SrGa2Sb2 (P2/m)
functional: HSE06
theoretical band gap: 0.58 eV

Ni2In-type CaF2 (P63/mmc)
functional: HSE06
theoretical band gap: 8.41 eV
expt.: CaF2 (fluorite, Fm-3m): band gap 12.2 eV (low temperature)

perovskite SrFeO3
functional: HSE06
theoretical band gap: 0.00 eV
expt.: SrFeO3 (Pm-3m): band gap 0.0 eV (film, ellipsometry)

BaCuScS3 (Cmcm)
functional: HSE06
theoretical band gap: 1.81 eV
expt.: band gap 2.06 eV (powder, diffuse reflection spectroscopy)